Simulation summary

Calculations on NbO₈W₃ (P2/m) with DFT-PBE yield a bulk modulus of 271 GPa.

Calculations on NbO₁₀Sb₂Ta (Pm) (-1.2% biaxial strain parallel to (001)) with DFT-PBEsol (remark: doubtful) yield a harmonic average of the effective mass of holes over crystal directions of 2.120 m0.

With DFT-PBEsol, we obtain for CGe₃Si (R3m) (uniaxial [0001] strain of -2%) an average Poisson strain of 0.423 %.

With DFT-PBE, we obtain for HfZrSi2O8 (I-4m2) (remark: doubtful) an electron effective mass of 2.13 m0.

With revTPSS, we obtain for HfO₈SiSn₂ (Cmmm) (-1.5% biaxial strain parallel to (001)) an electron effective mass of 0.28 m0.

Calculations on O₄TiV (Cmmm) (-2.4% biaxial strain parallel to (100)) with DFT (LDA) yield an average DOS within approximately ±0.2 eV of the Fermi level of 0.490 states/eV per atom, a spin polarisation in the vicinity of the Fermi level of 70.41 % and a highest spin moment of any atom of 0.696 μB.

With DFT-HSE06, we obtain for matlockite-type SrFBr (P4/nmm) (-3% uniaxial strain along [110]) a calculated energy band gap of 6.31 eV.

With PET-OMat-S (machine-learned potential), we obtain for HgPbPt₁₀Si₂ (Pmmm) a bulk modulus of 180 GPa.

Calculations on AlO₆Sr₂V (Fm-3m) with DFT-PBEsol yield an electron effective mass of 1.18 m0.

With r²SCAN0, we obtain for Ge₂SiSn (Pmm2) (-3% biaxial strain parallel to (010)) (remark: doubtful: the step to a band edge, which was taken from another method's bands, may not hold here) a calculated minimum direct energy gap of 1.070 eV.

Calculations on CuInO₂ (copper indium oxide) (P3m1) (-2.25% biaxial strain parallel to (0001)) with DFT-PBE yield a cell volume per atom of 14.1 Å3/atom. When unstrained CuInO2 (R-3m) is measured, the volume is 13.60 Å³/atom (diffraction).

With r²SCAN+rVV10, we obtain for Co₂Ir₂Ru (I4/mmm) an average DOS within approximately ±0.2 eV of the Fermi level of 0.988 states/eV per atom, a spin polarisation in the vicinity of the Fermi level of -30.33 % and a highest spin moment of any atom of 1.945 μB.

With DFT-PBEsol, we obtain for Hf₂O₈SiW (Pm) (under an applied pressure of 3 GPa) a calculated energy band gap of 0.00 eV.

Calculations on MgO₂Zn (P3m1) (uniaxial [11-20] strain of -1.6%) with DFT-PBE yield a cell volume per atom of 12.2 Å3/atom.

Calculations on an isolated sheet of YCl₃ (yttrium(III) chloride) (lattice parameters set to InCl₃ values) with rSCAN yield a calculated energy band gap of 5.10 eV.

With MACE-MPA-0 (machine-learned potential), we obtain for tetrarooseveltite (bismuth(III) arsenate) a cell volume per atom of 13.2 Å3/atom. As measured, it has a volume of 12.58 Å³/atom (diffraction).

Calculations on Al₃Cu₂Ir (Fmm2) with DFT-PBEsol yield an average DOS within approximately ±0.2 eV of the Fermi level of 0.329 states/eV per atom.

Calculations on F₂H₂LiLu (R3m) (under an applied pressure of 8 GPa) with DFT-PBEsol yield a calculated minimum direct energy gap of 3.510 eV.

With MACE-MPA-0+D3(BJ) (machine-learned potential), we obtain for CuI (P3m1) (-2% biaxial strain in the (0001) plane) an energy difference ΔE with respect to the unstrained lattice of 5.178 meV atom⁻¹ and a direction-averaged in-plane stress σip (positive for tension) of -1.728 GPa.

Calculations on 1T-platinum diselenide (+1% biaxial strain parallel to (0001)) with DFT (LDA) yield an average DOS within approximately ±0.2 eV of the Fermi level of 0.264 states/eV per atom.

With DFT-PBEsol, we obtain for Mo₂N₃W (Cmc2₁) ((001) in-plane biaxial strain of +1.5%, no out-of-plane cell relaxation) an average DOS within approximately ±0.4 eV of the Fermi level of 0.469 states/eV per atom, an energy difference ΔE with respect to the unstrained lattice of 11.16 meV atom⁻¹ and a direction-averaged in-plane stress σip (positive for tension) of 12.05 GPa.

Calculations on GeTa (P6₃/mmc) with DFT-PBEsol yield a cell volume per atom of 21.5 Å3/atom.

With DFT-r2SCAN, we obtain for rock-salt cesium iodide a crystallographic density Dx of 3.643 g/cm3, a mean nearest-neighbour (NN) spacing of 3.898 angstrom, a lattice constant a of 7.795 angstrom and an average nearest-neighbor distance at the 6-coordinate Cs site of 3.898 angstrom. In experiments on it, a = 7.66 Å (β, rock-salt). In experiments on CsI (CsCl type, Pm-3m), the density is 4.51 g/cm³.

With DFT-PBE, we obtain for HgSr (Pm-3m) a cell volume per atom of 32.5 Å3/atom. As measured, it has a volume of 30.93 Å³/atom (diffraction).